Calculated properties

We ran vdW-DF-cx on alpha-O in C2/m and found that its largest local magnetic moment (spin contribution) is 0.809 Bohr magnetons.
When NbFe2B4 in Immm is calculated with SevenNet-0 (machine-learned potential), the lowest ω$_{opt}$(Γ) (< 0 if imaginary) is 137.8 cm^-1.
When tetragonal PSU in I4/mmm is calculated with MACE-MPA-0 (machine-learned potential), the Hill-averaged shear modulus G$_H$ is 70.38 GPa, the Hill-averaged Young's modulus is 176.4 GPa, the elastic tensor component C$_{11}$ is 222.7 GPa, the elastic tensor component C$_{12}$ is 85.55 GPa, the elastic tensor component C$_{13}$ is 63.47 GPa and the elastic tensor component C$_{33}$ is 204.1 GPa.
We ran PBEsol+DMFT on cubic Co$_7$Ti in Fm-3m ((001) in-plane biaxial strain of -2.25%, no out-of-plane cell relaxation) and found that its calculated VBM–CBM gap is 0.00 eV.
We ran PBEsol on orthorhombic AlIn$_5$P$_5$Sb in Pmm2 and found that its volume is 25.8 Å³/atom.
When trigonal niobium subcarbide in P-3m1 (+1.2% [1-100]/[11-20] shear strain) is calculated with PET-OMat-S (machine-learned potential), the E$_{strained}$ − E$_{unstrained}$ is 0.867 meV per atom and the stress in shear is 1.604 GPa.
We ran PBEsol on orthorhombic GeTa in Immm and found that its ΔE$_f$ is -0.28 eV atom⁻¹.
We ran LDA on orthorhombic Rb$_2$Sb$_2$Si in Ibam (ε$_{biax}$ = +0.5% in the (010) plane) and found that its calculated VBM–CBM gap is 0.49 eV.
When Cu4Co8Sn3Si in R-3m (at 8 GPa) is calculated with PBEsol, the lattice parameter a is 4.026 Å, the c is 39.60 Å, the theoretical density is 9.945 g/cm^3, the mean nearest-neighbour (NN) spacing is 2.396 Å, the shortest Sn nearest-neighbour distance is 2.477 Å and the largest Sn–ligand distance in the first coordination shell is 2.860 Å.
We ran r²SCAN+rVV10 on LaCr2AlO6 in R3 (remark: not the ground state; doubtful) and found that its hole effective mass (harmonic mean over directions) is 3.671 m_0.
We ran r2SCAN on monoclinic MoSb$_3$W in Cm (P = 1 GPa) and found that its largest W–ligand distance in the first coordination shell is 2.926 Å and its volumetric change is -0.865 %.
We ran BEEF-vdW on Ba3BiAs4 in Immm (+2.25% uniaxial strain along [001]) (remark: doubtful) and found that its electronic density of states near the Fermi level (within about 0.2 eV) is 0.341 states/eV per atom.
When orthorhombic BiTaTi$_2$Zr$_4$ in Amm2 is calculated with vdW-DF, the electronic density of states near the Fermi level (within about 0.2 eV) is 1.204 states/eV per atom.
When tetragonal AlFe$_4$Hf$_5$ in P4/mmm is calculated with MACE-MPA-0 (machine-learned potential), the lowest ω$_{opt}$(Γ) (< 0 if imaginary) is 41.46 cm^-1.
When CdI2-type silicon disulfide is calculated with HSE06+D3, the electron effective mass m* is 0.38 m_0.
We ran PBEsol on rhombohedral As$_2$Ga$_3$InP$_2$ in R3m (P = 8 GPa) and found that its elastic tensor component C$_{13}$ is 67.64 GPa, its elastic tensor component C$_{33}$ is 191.0 GPa, its elastic tensor component C$_{44}$ is 34.36 GPa, its Poisson's ratio from the Hill-averaged bulk and shear moduli is 0.325, its v$_L$ (polycrystal) is 5.463 km/s and its transverse acoustic velocity v$_T$ in polycrystalline form is 2.782 km/s.
We ran vdW-DF2 on monoclinic CoP$_2$Ru in P2$_1$/m (ε_[010] = +1%, uniaxial) and found that its calculated VBM–CBM gap is 0.00 eV.
When rhombohedral C$_6$H$_{18}$Cr$_2$N$_{12}$ in R-3 (ε_[1-100] = +0.8%, uniaxial) is calculated with rVV10, the largest local magnetic moment (spin contribution) is 2.664 Bohr magnetons, the E$_{strained}$ − E$_{unstrained}$ is 0.042 meV per atom and the σ (uniaxial, tension positive) is 0.161 GPa.
We ran HSE06 on orthorhombic copper zinc silicon sulfide in Pmn2$_1$ (ε_[001] = -0.75%, uniaxial) and found that its volume is 18.2 Å³/atom. Measurements on unstrained Cu2ZnSiS4 (Pmn21) find a volume of 18.26 Å³/atom (296 K, diffraction).
We ran DD-PBE0 on tetragonal Ca$_3$Ga$_2$O$_6$ in I4/mmm and found that its calculated min. direct gap is 4.811 eV.
We ran r2SCAN on rhombohedral Ga$_5$In$_2$P$_6$Sb in R3m and found that its theoretical density is 4.580 g/cm^3, its mean nearest-neighbour (NN) spacing is 2.397 Å, its lattice parameter a is 4.014 Å, its c is 69.06 Å and its avg. NN distance at the P site (4 neighbors) is 2.438 Å.
When tetragonal FeNi$_4$Pd$_4$ in I4/mmm is calculated with PBEsol, the electronic density of states near the Fermi level (within about 0.2 eV) is 1.024 states/eV per atom, the spin polarization ratio near the Fermi energy is -67.91 % and the largest local magnetic moment (spin contribution) is 3.084 Bohr magnetons.
We ran r²SCAN+rVV10 on WSn3S4Se4 in Pm and found that its theoretical density is 5.608 g/cm^3, its mean nearest-neighbour (NN) spacing is 2.544 Å, its lattice parameter a is 6.588 Å, its b is 3.650 Å, its c is 12.12 Å and its conventional unit cell angle β is 90.62 °.
We ran HSE06 on SrHOCl in P3m1 and found that its calculated VBM–CBM gap is 6.32 eV.